LaMg2PN4 (space group I-42m) by an estimate of Ce³⁺'s light (PBEsol ΔSCF and a learned potential's force constants, scaled to measurement) => estimated energy of Ce³⁺'s 5d-4f emission 2.34 eV
ordered Ta0.5Nb1.5Ni (space group Fmm2) by DFT-r2SCAN => volume 15.6 Å³/atom
CuHg2AlS4 (space group I-42m) by the study of doping limits (r2SCAN+rVV10, against HSE06's band edges) => p-type doping limit above the valence-band top 0.49 eV, n-type doping limit below the conduction-band bottom 0.23 eV, higher doping limit 0.49 eV
ZnIn2SnP4 (space group I-4) by the study of doping limits (r2SCAN+rVV10, against HSE06's band edges) => p-type doping limit above the valence-band top 0.33 eV, n-type doping limit below the conduction-band bottom 0.23 eV, lower doping limit 0.23 eV